DFT results

DFT (PBEsol) run on Co3Fe2Pt (space group Pmm2) finished: cell volume per atom = 11.6 Å³ per atom
PET-OMat-S (machine-learned potential) run on MnFeSe2 (space group P-3m1) finished: cell volume per atom = 16.2 Å³ per atom
DFT (PBEsol) run on ordered Hf0.5Zr0.5Si (space group P2_1/c, #14) finished: cell volume per atom = 17.0 Å³ per atom
DFT (PBEsol) run on GeSi2N4 (space group P2_1/m, #11) finished: cell volume per atom = 11.1 Å³ per atom
DFT (PBE) run on YNi3Rh2 (space group P6/mmm) (remark: doubtful) finished: cell volume per atom = 15.2 Å³ per atom
DFT-LDA run on MoTa2C3 (space group C2/m, #12) finished: cell volume per atom = 10.6 Å³ per atom
DFT (PBEsol) run on SnPb3Se4 (space group Pm-3m) finished: cell volume per atom = 27.8 Å³ per atom
SevenNet-0 (machine-learned potential) run on perovskite magnesium metagermanate finished: cell volume per atom = 9.6 Å³ per atom [lab value: MgGeO3 (C2/c): volume 10.88 Å³/atom (293 K, diffraction)]
PBE+D3 run on Ga2AlInAs2BiSb (space group Pm) finished: cell volume per atom = 28.6 Å³ per atom
PET-MAD-S 1.6 (machine-learned potential) run on wurtzite Si0.5Ge0.5 (space group P6_3mc, #186) finished: cell volume per atom = 21.4 Å³ per atom
MACE-MPA-0 (machine-learned potential) run on PdMnTe2 (space group P-3m1, #164) finished: cell volume per atom = 22.8 Å³ per atom
DFT (PBEsol) run on In2AlGaO6 (space group R3, #146) finished: cell volume per atom = 10.6 Å³ per atom
r2SCAN meta-GGA run on InN (indium mononitride) finished: cell volume per atom = 15.6 Å³ per atom [lab value: volume 15.39 Å³/atom (diffraction)]
DFT (PBEsol) run on NiCoB2 (space group Amm2, #38) finished: cell volume per atom = 7.7 Å³ per atom
PET-OMat-S (machine-learned potential) run on CuBa2HgO4 (space group P4/mmm, #123) finished: cell volume per atom = 19.0 Å³ per atom
DFT (PBEsol) run on cubic BAs (space group F-43m) finished: cell volume per atom = 13.8 Å³ per atom [lab value: volume 13.63 Å³/atom (diffraction)]
DFT (PBEsol) run on RuRhCoAl3 (space group Amm2) finished: cell volume per atom = 12.6 Å³ per atom
SevenNet-0+D3(BJ) (machine-learned potential) run on NbY2LaO7 (space group Cmcm, #63) finished: cell volume per atom = 13.7 Å³ per atom
DFT (PBE) run on Na3As-type trisodium antimonide finished: cell volume per atom = 29.7 Å³ per atom [lab value: volume 29.48 Å³/atom (diffraction)]
PET-OMat-S+D3(BJ) (machine-learned potential) run on Sb2Te3 (diantimony tritelluride) (space group Pnma, #62) finished: cell volume per atom = 31.8 Å³ per atom [lab value: Sb2Te3 (R-3m): volume 31.97 Å³/atom (302 K, diffraction)]
PET-MAD-S 1.6 (machine-learned potential) run on WC-type niobium(III) nitride (space group P-6m2, #187) finished: cell volume per atom = 11.0 Å³ per atom [lab value: volume 10.44 Å³/atom (diffraction)]
DFT (PBE) run on defect chalcopyrite zinc aluminum selenide finished: cell volume per atom = 24.8 Å³ per atom [lab value: volume 23.58 Å³/atom (diffraction)]
PET-MAD-S 1.6 (machine-learned potential) run on ordered Si0.375Ge0.625 (space group P-43m, #215) finished: cell volume per atom = 21.8 Å³ per atom
DFT (PBEsol) run on HfO2 (hafnium(IV) oxide) (space group Pbca, #61) finished: cell volume per atom = 11.3 Å³ per atom [lab value: volume 11.04 Å³/atom (diffraction)]
r2SCAN meta-GGA run on zircon-type hafnium(IV) silicate finished: cell volume per atom = 10.7 Å³ per atom [lab value: volume 10.73 Å³/atom (diffraction)]
MACE-MPA-0+D3(BJ) (machine-learned potential) run on HfTiO4 (space group Pc) finished: cell volume per atom = 10.9 Å³ per atom
r2SCAN meta-GGA run on Sr2S3 (space group I41md) finished: cell volume per atom = 25.2 Å³ per atom
r2SCAN meta-GGA run on KMgBi (space group P4/nmm) finished: cell volume per atom = 33.6 Å³ per atom
PET-MAD-S 1.6 (machine-learned potential) run on pyrite-type silicon diphosphide (space group Pa-3, #205) finished: cell volume per atom = 15.7 Å³ per atom [lab value: volume 15.28 Å³/atom (diffraction)]
DFT (PBE) run on CuAu-ordered GaP0.5As0.5 finished: cell volume per atom = 22.2 Å³ per atom
SCC-DFTB (tight binding) run on 2H-metallic silver finished: cell volume per atom = 19.3 Å³ per atom [lab value: volume 17.81 Å³/atom (diffraction)]
DFT-LDA run on Ag3CrO4Br (space group P4/nmm) finished: cell volume per atom = 15.1 Å³ per atom